compound	space group	system	expt.	method	remark	result
fluorite-type BaCl2	-	-	BaCl2 (Pnma): formation enthalpy -858.5 kJ/mol, or -2.966 eV/atom (298 K, experimental value from the JANAF tables)	RPA@r2SCAN	-	E_f -2.94 eV per atom
Ga2AlNSb2	Imm2	-	-	LAK	doubtful: it includes the strain energy of another functional's geometry	E_f -0.15 eV per atom
Rb3YBr6	R-3	-	-	PET-MAD-S 1.6 (machine-learned potential)	-	volume per atom 41.6 Å³/atom
BaCuInSn2	Imm2	in the unit cell of BaPtInSn2	-	HSE	-	calculated band gap 0.00 eV
Sn2GeSi5	Pmm2	-	-	mBEEF	-	volume per atom 23.6 Å³/atom
Ag2Ga2SeTe3	C2	-	-	HISS	-	calculated Eg^dir 1.668 eV; orientationally averaged effective hole mass (harmonic average) 0.257 m0
Rh2CuSi	P4/mmm	-	-	r²SCAN	-	volume per atom 12.6 Å³/atom
W3MoS2Se6	P3m1	-	-	r2SCAN+D3(BJ)	without LO-TO splitting	highest Γ-point phonon frequency 425 cm-1